Bi2NiO6 (P42/mnm) by r²SCAN+U, harmonic => lowest optical phonon frequency at Γ from r2SCAN+U (negative if imaginary) 64 cm⁻¹, r2SCAN+U maximum zone-center phonon frequency without the nonanalytic correction 665 cm⁻¹, lowest vibrational frequency among modes that double the unit cell (r2SCAN with Hubbard U, negative for an unstable mode) 45 cm⁻¹, frequency of the most unstable phonon mode from r²SCAN+U (negative, or 0 if all modes are stable) 0 cm⁻¹, highest lattice vibrational frequency from r2SCAN with a Hubbard U correction 670 cm⁻¹, average vibrational frequency from r2SCAN with a Hubbard U correction 329 cm⁻¹
InAs3O9 (Pna21) by derived from HSE06, and from the study of self-trapping (r²SCAN, with the carrier's self-interaction removed), with any spin-orbit correction => calculated energy gap, corrected for any spin-orbit coupling, minus the depth of the self-trapped hole (STH) state measured from the VBM 2.32 eV
TaTc24Ge4 (I-43m), no spin by r2SCAN meta-GGA => theoretical density 11.05 g/cm3, cohesive energy 6.01 eV atom⁻¹, DOS at EF 0.792 per eV per atom
corundum-type Mg4Nb2O9 by HSE06 hybrid DFT => calculated smallest direct band-gap energy Eg,dir 5.27 eV, calculated fundamental gap including spin–orbit effects 5.25 eV
Ta3AlN (130) (Cmcm) by r2SCAN meta-GGA => E_vac − EF 4.22 eV
BiMg2AlMo6O24 (Pc) by r2SCAN meta-GGA => theoretical density 3.69 g/cm3, energy above the convex hull of competing phases 41 meV/atom, cohesive energy 5.45 eV atom⁻¹
Be3WN4 (Pmn21) by G0W0 with spin-orbit coupling => calculated energy band gap 4.40 eV
thiospinel Co2MnS4 by r2SCAN meta-GGA => heat of formation -0.68 eV atom⁻¹
Hf11ZrNi12 (Imm2) by r2SCAN meta-GGA => Fermi velocity (RMS average) 3.82 10⁵ m/s, intraband plasma frequency for a-axis polarisation 3.12 eV, ωp (E ∥ b) 4.09 eV, Drude plasma frequency for E ∥ c 3.39 eV
PtZn3 (Pmmn) by r2SCAN meta-GGA => rigidity modulus 47 GPa, elastic modulus 127 GPa
Hf2NiAl3 (R-3m) by GGA-PBEsol => rigidity modulus 92 GPa, elastic modulus 227 GPa
ZnSiS3 (C2/m) by a hybrid's calculation of manganese's light (HSE06 ΔSCF on r²SCAN+U's structure, scaled to measurement) => emission energy Eem of Mn²⁺ 1.93 eV
HgGaO2 (C2/m) by r2SCAN meta-GGA => heat of formation -1.39 eV atom⁻¹
HfNbC2 (P4/nmm) by r2SCAN meta-GGA => K0 276 GPa
delafossite CuInO2 (R-3m), ion: O, by: vacancy, directions: 1 by a search for hops corrected in HSE06 (with a learned potential, which alone relaxed some or all structures) (remark: here with no correction for the supercell's size) => HSE06 migration energy for vacancy-mediated O diffusion along the most favorable pathway 0.49 eV
Na17BaMg18RhBi17 (Cm) by r²SCAN+rVV10 (remark: the magnetic order is undecided) => magnetic moment 0.02 Bohr magnetons per atom
RbK2BiSe3 (P213), H_{i} defect by r²SCAN+rVV10, against HSE06's band edges => energy separation between the deepest defect level and the nearest band edge 1.39 eV, donor transition level below the conduction band minimum 1.39 eV, EA − EV 2.04 eV
Na4Ag2MnCl8 (I4/mmm) by r²SCAN+rVV10 => heat of formation -1.66 eV atom⁻¹
Zr3Ta8C7 (C2/m), dilute Cu solute by r2SCAN meta-GGA => E_sol(Cu) 2.01 eV, enthalpy of dissolution per Cu atom at saturation 2.04 eV, lattice volume change per dissolved copper atom -1.0 Å3, heat of solution at saturation minus that from the element 0.04 eV
VO2 (Imma) by r²SCAN+U => cell volume per atom 11.0 A^3/atom [lab value: VO2 (P21/c): volume 9.79 Å³/atom (diffraction)]
Mg2HfZrN4 (R-3m) by r2SCAN meta-GGA => magnetic moment 0.00 Bohr magnetons per atom
Ba8Sr7Eu(O2)16 (P1) by r2SCAN meta-GGA => K0 77 GPa
CsMg4Ga5Te12 (P1) by r2SCAN meta-GGA => rigidity modulus 14 GPa, elastic modulus 35 GPa
KZr4N5 (0001) (R-3m) by r²SCAN+rVV10 => E_vac − EF 2.56 eV